First-principles data

formula & space group & experiment & theory & result \\
\hline
AlGaAgLiS4 & No. 82 & - & HSE06 & calculated min. direct gap 3.68 eV; crystallographic density Dx 3.40 g/cm^3; decomposition energy (negative if stable) 0 meV atom⁻¹ \\
Ga4HgAs4S & No. 160 & - & HSE06 & calculated min. direct gap 1.03 eV; calculated fundamental gap including spin–orbit effects 0.92 eV; crystallographic density Dx 5.75 g/cm^3; decomposition energy (negative if stable) 5 meV atom⁻¹ \\
Zn6CdO7 & No. 146 & - & HSE06 & calculated min. direct gap 2.08 eV; crystallographic density Dx 5.87 g/cm^3; decomposition energy (negative if stable) 23 meV atom⁻¹ \\
Cs2SnTe4 & P-1 & - & HSE06 & calculated min. direct gap 1.48 eV \\
NbCuO3 & No. 2 & NbCuO3 (C2/m): smallest direct gap = 2.09 eV (powder, diffuse reflectance) & r²SCAN & calculated min. direct gap 1.26 eV \\
tin monoxide & No. 186 & SnO (P4/nmm): smallest direct gap = 2.27 eV & HSE06 & calculated min. direct gap 2.27 eV \\
Be3Cd2Se5 & No. 5 & - & HSE06 & calculated min. direct gap 3.15 eV; calculated fundamental gap including spin–orbit effects 3.02 eV \\
Ta2ZrO7 & No. 8 & - & HSE06 & calculated min. direct gap 4.65 eV; calculated fundamental gap including spin–orbit effects 4.44 eV \\
CaLaMgPN4 & I-4 & - & r²SCAN & calculated min. direct gap 2.81 eV; calculated fundamental gap including spin–orbit effects 2.70 eV \\
Be2Zn2Se3S & No. 31 & - & HSE06 & calculated min. direct gap 3.69 eV \\
Cu3TlS2 & No. 12 & - & HSE06 & calculated min. direct gap 1.36 eV; calculated fundamental gap including spin–orbit effects 1.03 eV \\
Th3Pd3Sb4 & I-43d & - & HSE06 & calculated min. direct gap 1.39 eV; calculated fundamental gap including spin–orbit effects 1.05 eV \\
CuCsTeS3 & No. 198 & CuCsTeS3 (cubic): band gap = 2.15 eV & HSE06 & calculated min. direct gap 2.74 eV; calculated fundamental gap including spin–orbit effects 2.58 eV \\
BYF & No. 12 & - & HSE06 & calculated min. direct gap 9.62 eV \\
Ga2ZnHgLiNaS6 & No. 5 & - & HSE06 & calculated min. direct gap 2.67 eV; calculated fundamental gap including spin–orbit effects 2.65 eV; crystallographic density Dx 3.93 g/cm^3; decomposition energy (negative if stable) 49 meV atom⁻¹ \\
barium thiosilicate & No. 11 & - & r²SCAN+rVV10 & calculated min. direct gap 3.53 eV \\